[PET-OMAD-S (machine-learned potential)] CsNaS in P-6m2: mean atomic volume = 31.2 Å³/atom; vs measured: CsNaS (P4/nmm): volume = 30.43 Å³/atom (diffraction)
[LDA] zinc indium telluride in I-4: mean atomic volume = 31.6 Å³/atom
[rVV10] NbSn2S2Se4 in P3m1: mean atomic volume = 24.4 Å³/atom
[PBEsol] MnIrCoSi in F-43m, at 12 GPa: mean atomic volume = 11.6 Å³/atom
[r²SCAN] LiCuGa2Se4 in I-4, uniaxial strain ∥ [110]: +0.75%: mean atomic volume = 22.5 Å³/atom
[r2SCANh+SOC] Sr4Ta2O9 in P63/m: mean atomic volume = 15.6 Å³/atom
[vdW-DF-cx] tetragonal silver cadmium iodide in I-42m: mean atomic volume = 35.0 Å³/atom
[BEEF-vdW] RuSn2 in I4/mcm, biaxial ε∥ = +2%, (110) plane: mean atomic volume = 20.8 Å³/atom; vs measured: unstrained RuSn2 (I4/mcm): volume = 19.37 Å³/atom (diffraction)
[rigid-ion Morse (force field)] titanium dioxide(B) (remark: doubtful: it relaxed to a cell whose proportions differ from the given one's by over 8%): mean atomic volume = 12.3 Å³/atom; vs measured: TiO2 (P42/mnm): volume = 10.41 Å³/atom (diffraction)
[PBEsol+D3(BJ)] lanthanum fluorosulfide in P63/mmc: mean atomic volume = 18.4 Å³/atom; vs measured: LaSF (P4/nmm): volume = 18.96 Å³/atom (diffraction)
[r²SCAN] C15 Laves phase BaPd2: mean atomic volume = 21.4 Å³/atom
[PBEsol] ZrTiN2O in Fmm2 (remark: doubtful: it relaxed to a cell whose proportions differ from the given one's by over 8%): mean atomic volume = 15.7 Å³/atom
[r2SCAN+rVV10] HfMnAu4 in C2/m: mean atomic volume = 17.4 Å³/atom
[HSE06] MgCdZnTe3 in Cm: mean atomic volume = 32.6 Å³/atom
[rigid-ion Morse (force field)] strontium orthogermanate in Ama2: mean atomic volume = 16.2 Å³/atom
[PET-OMat-S (machine-learned potential)] Pt5NiSi3 in Amm2: mean atomic volume = 14.3 Å³/atom
[r²SCAN] Ba3Sc2ZrS9 in P-3m1: mean atomic volume = 25.2 Å³/atom
[SevenNet-l3i5 (machine-learned potential)] Fe3RuPt8 in C2/m (remark: not the ground state; doubtful: it relaxed to a cell whose proportions differ from the given one's by over 8%): mean atomic volume = 14.5 Å³/atom
[r2SCAN+D3(BJ)-ATM] LaLu3S4F4 in Imm2: mean atomic volume = 16.8 Å³/atom
[HISS+SOC] chalcopyrite CuBSe2, biaxial ε∥ = -3%, (100) plane: mean atomic volume = 16.3 Å³/atom
[PET-OMat-S (machine-learned potential)] tetragonal yttrium disilicide, uniaxial strain ∥ [100]: -3%: mean atomic volume = 19.2 Å³/atom; vs measured: unstrained YSi2 (P6/mmm): volume = 17.53 Å³/atom (diffraction)
[PET-MAD-S 1.6 (machine-learned potential)] PtPd2Cu in P4/mmm: mean atomic volume = 14.2 Å³/atom
[r²SCAN] K5AuIBr3 in Cm: mean atomic volume = 38.0 Å³/atom
[PET-OMat-S (machine-learned potential)] Hf4AlPb in I422: mean atomic volume = 21.7 Å³/atom
[HSE06] Ti3Mo in Cmcm: mean atomic volume = 16.5 Å³/atom
[SOGGA] Ag3Cu in P63/mmc: mean atomic volume = 15.2 Å³/atom
[HISS] TaNb2Mo5 in I4/mmm: mean atomic volume = 16.1 Å³/atom
[LDA] ordered chalcopyrite zinc tin phosphide: mean atomic volume = 21.6 Å³/atom
[HISS] SrCaLa4In2N2 in I4/mmm: mean atomic volume = 26.9 Å³/atom
[r²SCAN] Na3La3S3Te2Se in Cm: mean atomic volume = 29.0 Å³/atom
[SCAN+rVV10] Hf2TaIn in P4/mmm: mean atomic volume = 20.2 Å³/atom
[PBEsol] BeTi in Pm-3m: mean atomic volume = 12.3 Å³/atom